Computed values

Pd6Ge2Si (P-6) by PBE → density of states within about 0.2 eV of the Fermi level 0.225 states/eV per atom
orthorhombic LuSc2N3 (No. 71), +2.4% axial strain in the [001] direction by r2SCAN (remark: without LO-TO splitting) → highest zone-center phonon frequency 547 cm⁻¹
LiNa2CuSe2 (P-6m2), +1% biaxial strain in the (0001) plane, other dimensions held by SevenNet-l3i5 (machine-learned potential) (remark: without LO-TO splitting) → highest zone-center phonon frequency 408 cm⁻¹
trigonal MoCrC2 (No. 164) by LDA → calculated band gap 0.0 eV
K3Mo2Cl9 (P63/mmc), +1.2% biaxial strain in the (0001) plane by MACE-MPA-0+D3(BJ) (machine-learned potential) → volume 26 Å³ per atom [experiment: unstrained K3Mo2Cl9 (P63/m): volume 25.91 Å³/atom (diffraction)]
hexagonal MgS (No. 186) by LAK → volume 23 Å³ per atom [experiment: MgS (Fm-3m): volume 17.61 Å³/atom (diffraction)]
cubic Pb2SnTiO6 (No. 225), under 3 GPa pressure by PBEsol+SOC → shear modulus (Hill average) 45.13 GPa, Young's modulus (Hill average) 125.5 GPa, elastic constant C11 318.7 GPa, elastic constant C12 125.7 GPa, elastic constant C44 25.62 GPa
orthorhombic CsCoNO4 (No. 33) by r2SCAN → net magnetic moment 0.0 μB per atom
tetragonal TaNbV2O10 (No. 75), +0.8% axial strain in the [001] direction by PBEsol → mean transverse strain -0.156 %
trigonal Ta3NbNi8 (No. 156) by PET-OMat-S (machine-learned potential) → bulk modulus 214 GPa
trigonal Ta2Mo (No. 164) by EAM (force field) → elastic constant C44 78.22 GPa, Poisson's ratio (Hill average) 0.325, longitudinal speed of sound in a polycrystal 4.748 km/s, transverse speed of sound in a polycrystal 2.418 km/s, elastic Debye temperature 313.0 K
AuSn2Sb2 (Aea2) by PBEsol → volume 25 Å³ per atom
2H-WSSe by rSCAN (remark: doubtful: it includes the strain energy of another functional's geometry) → formation energy -0.8 eV per atom
tetragonal Mg4ScNbO8 (No. 82) by LDA (remark: doubtful) → hole mass (harmonic mean over directions) 5.464 m_e
tetragonal Ni2Cu2N (No. 123) by r2SCAN+rVV10 → largest spin moment on one atom 0.530 μB
cubic TiSiO4 (No. 216), +1.2% [110]/[001] shear strain by HSE06 → calculated band gap 5.7 eV